Simulation summary

- MgSb₂O₆ (magnesium antimonate) [P4₂/mnm]: hybrid DFT (HSE06) calculated energy band gap 3.20 eV; vs measured: band gap = 4.05 eV (powder, UV-vis diffuse reflectance)